Computed values

r2SCAN gives KCa6Bi2SeCl5 in I4mm a volume per atom of 30.3 Å³ per atom.

r2SCAN predicts that K3Ti2ON3 in Pnma has a volume per atom of 19.0 Å³ per atom.

r2SCAN+rVV10 gives MgGaS2Cl in P-3m1 (no spin) a volume per atom of 21.1 Å³ per atom.

HSE06 predicts that orthorhombic zinc silicon nitride has a volume per atom of 10.3 Å³ per atom.

r2SCAN+U gives sodium tungstate in Fd-3m a volume per atom of 13.4 Å³ per atom. In the lab, it shows a volume of 13.59 Å³/atom (298 K, diffraction).

r2SCAN gives Ca8Al3 in C2/m a volume per atom of 32.1 Å³ per atom.

r2SCAN gives Sc2W3N6 in Cm a volume per atom of 10.9 Å³ per atom.

r2SCAN gives AlF3 in Pm-3m a volume per atom of 11.6 Å³ per atom. When AlF3 (R-3c) is measured, the volume is 10.90 Å³/atom (diffraction).